First-principles data

Task: estimate the r2SCAN result for SrSiO₃ (space group P1̄).
Answer: a 6.944 Å, unit-cell parameter b 6.957 Å and length of lattice vector c 9.706 Å
In experiments on SrSiO3 (P-1), a = 6.874, b = 6.894, c = 9.717 Å (on the paper's own axes).

Task: estimate the r2SCAN result for IrZrGe (space group Pnma).
Answer: a 6.607 Å, unit-cell parameter b 4.041 Å, length of lattice vector c 7.539 Å, ρ_calc 11.75 g/cm³, avg. NN distance r_NN 2.611 Å and Ge–neighbour distance averaged over the 9 closest atoms 2.698 Å
Measurements on it find a = 6.569, b = 4.027, c = 7.528 Å (polycrystal, powder X-ray diffraction, on the paper's own axes).

Q: What does r2SCAN+rVV10 give for the point defect S_C (site 1 of 2) in C (space group R3̄m) (with 1.92% sulfur)?
A: The a is 2.465 Å, the length of lattice vector c is 21.16 Å, the average distance from the dopant site to its 3 nearest neighbors is 1.718 Å and the change in cell volume per atom is 3.131 %.

Task: estimate the r2SCAN result for the point defect Mo_V in V₂NbC (space group Cmcm) (1 out of 12).
Answer: a 3.094 Å, unit-cell parameter b 8.912 Å, length of lattice vector c 6.949 Å, average distance from the dopant site to its 5 nearest neighbors 2.345 Å and change in cell volume per atom 1.130 %

Q: What does r2SCAN give for the point defect Cl_Br in InSb₂O₄Br (space group P4/mmm) (1 out of 4)?
A: The a is 3.733 Å, the length of lattice vector c is 9.001 Å, the average distance from the dopant site to its 20 nearest neighbors is 3.564 Å and the change in cell volume per atom is -1.035 %.

Task: estimate the r2SCAN result for the point defect Mo_Nb in AuNb (space group Cmme) (1 out of 16).
Answer: a 3.642 Å, unit-cell parameter b 4.328 Å, length of lattice vector c 8.921 Å, average distance from the dopant site to its 12 nearest neighbors 2.913 Å and change in cell volume per atom -0.454 %

Task: estimate the r2SCAN result for the point defect As_N (5-fold site) in ZnMg₂BN₃ (space group P6₃/mmc) (with 16.7% arsenic).
Answer: a 3.616 Å, length of lattice vector c 17.25 Å, average distance from the dopant site to its 5 nearest neighbors 2.424 Å and change in cell volume per atom 15.37 %

Q: What does r2SCAN give for the point defect Sb_Sn (next to 3 Ge and 1 Si) in SnGe₄Si (space group Pm) (1 out of 4)?
A: The a is 7.123 Å, the unit-cell parameter b is 4.096 Å, the length of lattice vector c is 10.03 Å, the average distance from the dopant site to its 4 nearest neighbors is 2.646 Å and the change in cell volume per atom is 0.726 %.

Q: What does r2SCAN give for the point defect Sb_Bi (6-fold site) in pilsenite (Bi₄Te₃) (with 6.25% antimony)?
A: The a is 4.460 Å, the length of lattice vector c is 43.62 Å, the average distance from the dopant site to its 6 nearest neighbors is 3.138 Å and the change in cell volume per atom is -0.462 %.

Task: estimate the r2SCAN result for PbPt₅Si (space group P4/mmm).
Answer: a 3.994 Å and length of lattice vector c 7.218 Å

Q: What does r2SCAN give for ZnMnLa₂N (space group P4/mmm)?
A: The a is 5.289 Å and the length of lattice vector c is 3.813 Å.

Q: What does PBEsol give for a slab model of the (010) surface of Cd₄MgSe₅ (approximately 9 Å thick, {110} in cubic notation)?
A: The a is 10.48 Å, the unit-cell parameter b is 14.19 Å, the avg. NN distance r_NN is 2.567 Å and the vertical distance between the top and bottom atoms is 6.870 Å.

Task: estimate the r2SCAN result for the point defect N_C (next to 3 Hf and 3 Ti) in Ti₃HfC₂Se₂ (space group P3m1) (1 out of 8).
Answer: a 3.314 Å, length of lattice vector c 11.80 Å, average distance from the dopant site to its 6 nearest neighbors 2.230 Å and change in cell volume per atom -0.303 %

Q: What does r2SCAN give for Re substituting for Au in NbAu2 (space group P6/mmm) (5.56% Re)?
A: The a is 4.643 Å, the length of lattice vector c is 2.761 Å, the average distance from the dopant site to its 11 nearest neighbors is 2.823 Å and the change in cell volume per atom is -0.141 %.

Q: What does PBEsol give for AmCl₃ (space group P6₃/m)?
A: The a is 7.328 Å, the length of lattice vector c is 4.119 Å, the ρ_calc is 6.058 g/cm³, the avg. NN distance r_NN is 2.827 Å and the shortest interatomic distance is 2.827 Å.
Experiment gives it a = 7.39, c = 4.234 Å (powder, Debye-Scherrer X-ray diffraction) and a density of 5.87 g/cm³ (hexagonal, 298 K).

Q: What does r2SCAN give for the point defect Si_As (site 4 of 5) in Al₆GaP₂As₅ (space group Imm2) (1 out of 10)?
A: The a is 3.951 Å, the unit-cell parameter b is 3.950 Å, the length of lattice vector c is 39.86 Å, the average distance from the dopant site to its 4 nearest neighbors is 2.458 Å and the change in cell volume per atom is 0.242 %.

Task: estimate the PBEsol result for the point defect Er_Y in A-type Y₂O₃ (space group P3̄m1) (1 out of 12).
Answer: a 3.635 Å, length of lattice vector c 5.781 Å, average distance from the dopant site to its 7 nearest neighbors 2.353 Å and change in cell volume per atom -0.151 %

Q: What does r2SCAN give for the point defect Zn_Ga (site 1 of 2) in Ga₃AgSr₂ (space group Fmmm) (1 out of 18)?
A: The a is 8.708 Å, the unit-cell parameter b is 9.058 Å, the length of lattice vector c is 15.63 Å, the average distance from the dopant site to its 3 nearest neighbors is 2.585 Å and the change in cell volume per atom is -0.003 %.

Q: What does r2SCAN give for Tl₂YLaS₄ (space group P2/m)?
A: The a is 7.193 Å, the unit-cell parameter b is 4.147 Å and the length of lattice vector c is 7.837 Å.

Task: estimate the r2SCAN result for the point defect Sn_Sb (site 2 of 4) in Al₃In₂PSb₄ (space group Imm2) (1 out of 20).
Answer: a 4.366 Å, unit-cell parameter b 4.339 Å, length of lattice vector c 31.18 Å, average distance from the dopant site to its 4 nearest neighbors 2.701 Å and change in cell volume per atom 0.031 %

Task: estimate the PBEsol result for the point defect Sc_La in Y₅LaN₆ (space group C2/m) (1 out of 4).
Answer: a 5.996 Å, unit-cell parameter b 10.39 Å, length of lattice vector c 5.997 Å, average distance from the dopant site to its 6 nearest neighbors 2.374 Å and change in cell volume per atom -1.865 %

Task: estimate the r2SCAN result for the point defect Re_Li in trigonal NbLiO₃ (1 out of 14).
Answer: a 5.100 Å, length of lattice vector c 14.04 Å, average distance from the dopant site to its 6 nearest neighbors 2.093 Å and change in cell volume per atom -0.323 %

Q: What does r2SCAN give for the point defect Al_Ga (site 1 of 2) in Ga₃Sc₂YN₆ (space group C2/m) (1 out of 9)?
A: The a is 5.449 Å, the unit-cell parameter b is 9.566 Å, the length of lattice vector c is 5.299 Å, the average distance from the dopant site to its 6 nearest neighbors is 2.133 Å and the change in cell volume per atom is -0.545 %.

Q: What does r2SCAN give for In₃Ru₂Sc₃ (space group P31m)?
A: The a is 7.415 Å and the length of lattice vector c is 3.314 Å.